[r2SCAN] Fe5Pt4 (I4/mmm, #139): largest atomic moment = 3.20 μB, magnetisation = 1.59 T, size of the spin polarisation at Fermi level = 55 %, lead of parallel spins over the best other order = 96 meV per magnetic atom
[r2SCAN] LaMg11Rh (C2/m, #12): density = 2.88 g/cm³, energy above competing phases = 25 meV/atom, cohesive energy = 2.32 eV/atom, states at Fermi level = 0.53 per eV per atom
[r²SCAN+U+rVV10] MgSO4 (Cmcm): volume = 11 Å³/atom [measured: volume 11.03 Å³/atom (300 K, diffraction)]
[Boltzmann equation in the hybrid HSE06] MnCrF5 (C2/c), temperature: 300 (remark: without scattering by spins): mean lattice thermal conductivity at 300 K by the Boltzmann equation in HSE06 = 2.23 W/(m K), lattice thermal conductivity in its worst direction at 300 K by the Boltzmann equation in HSE06 = 1.42 W/(m K), ratio of the best direction's lattice thermal conductivity to the worst's at 300 K by the Boltzmann equation in HSE06 = 2.23
[HSE06+D3] In2SiTe (I-42d): magnetic moment = 0.0 μB/atom
[r2SCAN] SrTb2O4 (Pnma, #62): volume = 15 Å³/atom [measured: volume 14.91 Å³/atom (diffraction)]
[r2SCAN] NaBa2Nb5O15 (P4bm): formation energy = -3.0 eV/atom
[r2SCAN] Ag2MgGeTe4 (I-4, #82): calculated least direct gap = 0.65 eV
[HSE06] sulvanite-type Cu3VSe4: calculated least direct gap = 2.01 eV
[Boltzmann equation in the hybrid HSE06] CaAl2SiN4 (I-42m, #121), temperature: 300: mean lattice thermal conductivity at 300 K by the Boltzmann equation in HSE06 = 39.76 W/(m K), lattice thermal conductivity in its worst direction at 300 K by the Boltzmann equation in HSE06 = 31.34 W/(m K), ratio of the best direction's lattice thermal conductivity to the worst's at 300 K by the Boltzmann equation in HSE06 = 1.40, mean width of the phonons, as a share of their frequency, at 300 K by the Boltzmann equation in HSE06 = 0.56 %, share of the lattice thermal conductivity that is tunnelling between modes at 300 K by the Boltzmann equation in HSE06 = 0.70 %
[r2SCAN] Mn5Fe5Ga2 (C2/m): volume = 13 Å³/atom
[r2SCAN] LiCa4In3 (R-3m, #166): density = 3.71 g/cm³, energy above competing phases = 6 meV/atom, cohesive energy = 2.62 eV/atom, states at Fermi level = 0.41 per eV per atom
[r2SCAN] RuZn6 (Pm-3): volume = 16 Å³/atom
[HSE06] Gd2SnI2 (R-3m, #166): calculated least direct gap = 0.75 eV
[r2SCAN] ScCu2 (I4/mmm, #139): density = 6.42 g/cm³, energy above competing phases = -5 meV/atom, cohesive energy = 4.18 eV/atom, states at Fermi level = 0.36 per eV per atom
[r2SCAN] Sr2Pd3As3 (Immm, #71): London penetration depth without defects in r2SCAN, with any correction for spin-orbit coupling = 72 nm, coherence length without defects in r2SCAN, with any correction for spin-orbit coupling = 1321 nm, product of λ and the phonons' mean square energy in r2SCAN, with any correction for spin-orbit coupling = 85 meV², logarithmic mean energy of the phonons that couple = 10.9 meV